Task: estimate the DFT-r2SCAN result for intermetallic Li₁₂SrHg (space group Fm3̄c).
Answer: formation energy from the elements -0.1 eV/atom

Q: What does DFT-r2SCAN give for barium iron nitride (Ba₃FeN₃) (space group P6₃/m)?
A: The formation energy from the elements is -0.7 eV/atom.

Q: What does DFT-r2SCAN give for Sc₂O₂S (space group P3̄m1)?
A: The formation energy from the elements is -3.3 eV/atom.
Experiment gives Sc2O2S (hexagonal, P63/mmc) a formation enthalpy of -1828 kJ/mol (298 K).

Q: What does DFT-PBEsol give for MgZr2S4 (space group P2/m)?
A: The formation energy from the elements is -1.6 eV/atom.

Task: estimate the r2SCAN+D4 result for lithium phosphide (LiP) (space group P3₂21).
Answer: formation energy from the elements -0.5 eV/atom

Task: estimate the r2SCAN+rVV10 result for Lu₄GeC₂Sb (space group P6̄m2).
Answer: formation energy from the elements -0.8 eV/atom

Task: estimate the r2SCAN+rVV10 result for sodium tin fluoride (NaSnF) (space group P4/mmm).
Answer: formation energy from the elements -1.6 eV/atom

Task: estimate the DFT-r2SCAN result for ordered K₂Hf₀.₂₅Ti₀.₇₅O₃ (space group Amm2).
Answer: formation energy from the elements -2.7 eV/atom

Q: What does DFT-r2SCAN give for LiGa (space group P4/mmm)?
A: The formation energy from the elements is -0.3 eV/atom.
Measurements on LiGa (Fd-3m) find a formation enthalpy of -69 kJ/mol (by direct reaction calorimetry).

Q: What does DFT (LDA) give for scandium zirconium oxide (Sc₂ZrO₅) (space group P1̄)?
A: The formation energy from the elements is -3.9 eV/atom.

Q: What does DFT-r2SCAN give for mercury aluminum oxide (HgAlO₂) (space group P6₃/mmc)?
A: The formation energy from the elements is -2.0 eV/atom.

Task: estimate the DFT-r2SCAN result for intermetallic Sr₂Mg₁₅Hg₂ (space group R3̄m).
Answer: formation energy from the elements -0.1 eV/atom